DFT results

| compound | space group | functional | remark | result | measured |
|---|---|---|---|---|---|
| Sr₂RuTlO₆ | Fm3̄m | r2SCAN | not the ground state | density ρ 6.928 g/cm³; average distance from each atom to its closest neighbor 2.151 Å; lattice parameter a 8.207 Å; ⟨dNN⟩ (Tl site, 6-fold coordination) 2.170 Å | - |
| AlGaP₂ | Pmn2₁ | r2SCAN | - | density ρ 3.231 g/cm³; average distance from each atom to its closest neighbor 2.363 Å; lattice parameter a 3.853 Å; unit-cell parameter b 6.671 Å; cell length c 6.344 Å; ⟨dNN⟩ (Ga site, 4-fold coordination) 2.366 Å | - |
| Cs2LiCdF6 | I4/mmm | PBEsol | - | density ρ 5.134 g/cm³; average distance from each atom to its closest neighbor 2.334 Å; lattice parameter a 6.117 Å; cell length c 8.629 Å; ⟨dNN⟩ (Li site, 6-fold coordination) 2.154 Å | - |
| Ta₂ZnGa₃ | R3̄m | r2SCAN | - | density ρ 11.74 g/cm³; average distance from each atom to its closest neighbor 2.633 Å; lattice parameter a 5.080 Å; cell length c 12.08 Å; ⟨dNN⟩ (Ta site, 16-fold coordination) 2.982 Å | - |
| Ba₂GeSe₄ | P2₁/m | HSE06 | - | density ρ 4.965 g/cm³; average distance from each atom to its closest neighbor 2.614 Å; lattice parameter a 7.150 Å; unit-cell parameter b 7.129 Å; cell length c 9.177 Å; β (conventional cell) 108.5 degrees | a = 6.996, b = 7.094, c = 9.174 Å (diffraction structure determination, on the paper's own axes) |
| Cr3Si-type Nb₃Rh | - | r2SCAN | - | density ρ 9.304 g/cm³; average distance from each atom to its closest neighbor 2.649 Å; lattice parameter a 5.145 Å; avg. distance from Rh to its 12 NNs 2.876 Å | a = 5.115 Å (A15) |
| Ge₂BiSbSe₅ | Cm | r2SCAN | - | density ρ 5.829 g/cm³; average distance from each atom to its closest neighbor 2.610 Å; lattice parameter a 12.87 Å; unit-cell parameter b 5.759 Å; cell length c 9.090 Å; β (conventional cell) 132.6 degrees | - |
| Ta3Cr2 | R-3m | r2SCAN | - | density ρ 13.98 g/cm³; average distance from each atom to its closest neighbor 2.638 Å; lattice parameter a 4.354 Å; cell length c 14.04 Å; ⟨dNN⟩ (Cr site, 8-fold coordination) 2.674 Å | - |